Computed values

## orthorhombic ScTaO₄ (scandium tantalate) [Cmmm], -1.2% biaxial strain in the (001) plane
DFT-PBE results
volume: 12.0 Å³/atom

## orthorhombic Ge1 O8 Ti3 [C222]
DFT-PBEsol results
volume: 11.2 Å³/atom

## AuHgSn8 [C222], -0.8% uniaxial strain along [100]
vdW-DF2 results
volume: 31.8 Å³/atom

## tetragonal Mo1 O6 W1 [P4cc]
PET-OMat-S (machine-learned potential) results
volume: 14.1 Å³/atom

## triclinic Ag2 Ga2 S3 Se1 [P1], P1 order with 50% unlike pairs
DFT-PBEsol results
volume: 22.2 Å³/atom

## monoclinic Ir1 Ru4 [Cm], -1.5% uniaxial strain along [010]
DFT-PBEsol results
volume: 13.4 Å³/atom

## rhombohedral Mg2 O7 Zn5 [R3m], at 8 GPa
DFT-PBEsol results
volume: 11.2 Å³/atom

## rhombohedral Al1 Ga2 In1 S6 [R3], +1.5% uniaxial strain along [11-20]
PBE+D3 results
volume: 19.3 Å³/atom

## tetragonal Al1 Cu2 Ga1 Se4 [I4̄], -0.5% uniaxial strain along [001]
MACE-MPA-0 (machine-learned potential) results
volume: 22.4 Å³/atom

## tetragonal CrN (chromium nitride) [I4/mmm], at 10 GPa
DFT-PBE results
volume: 8.5 Å³/atom
observed: CrN (Fm-3m) at ambient pressure: volume 8.92 Å³/atom (diffraction)

## simple cubic silicon, +1% biaxial strain in the (111) plane
DFT-PBEsol results
volume: 16.0 Å³/atom
observed: unstrained Si (Fd-3m): volume 20.02 Å³/atom (298 K, diffraction)

## La3Al [Pm-3m]
SevenNet-l3i5 (machine-learned potential) results
volume: 30.8 Å³/atom

## ZrTiSiGe [Pmm2]
DFT-PBEsol results
volume: 16.8 Å³/atom

## B1 zirconium nitride
PBE+rVV10L results
volume: 12.1 Å³/atom
observed: volume 11.99 Å³/atom (diffraction)

## rhombohedral Li1 S2 Y1 [R3̄m]
PET-MAD-S 1.6 (machine-learned potential) results
volume: 20.4 Å³/atom

## trigonal Mo1 N2 Ti1 [P3m1], -4.5% biaxial strain in the (10-10) plane
PET-MAD-S 1.6 (machine-learned potential) results
volume: 9.4 Å³/atom

## rhombohedral B4 In1 Sb5 [R3m]
rev-vdW-DF2 results
volume: 21.4 Å³/atom

## hcp strontium [P6₃/mmc]
RPBE results
volume: 59.0 Å³/atom
observed: Sr (Fm-3m): volume 56.32 Å³/atom (diffraction)

## tetragonal C1 Cd2 K4 S2 [P4/mmm], at 1 GPa
DFT-r2SCAN results
volume: 25.8 Å³/atom

## orthorhombic Ba2 I2 O1 [Ibam]
PET-MAD-S 1.6 (machine-learned potential) results
volume: 36.3 Å³/atom

## tetragonal K1 La1 O6 Ti2 [I4̄2m]
MACE-MPA-0+D3(BJ) (machine-learned potential) results
volume: 11.9 Å³/atom

## rhombohedral potassium niobate
DFT-PBE results
volume: 13.4 Å³/atom
observed: KNbO3 (P4mm): volume 12.98 Å³/atom (diffraction)

## Pt3In3BC [Amm2]
DFT-PBE results
volume: 21.5 Å³/atom

## GeSb2Te4 [I-4m2], at 3 GPa
PET-OMAD-S (machine-learned potential) results
volume: 28.8 Å³/atom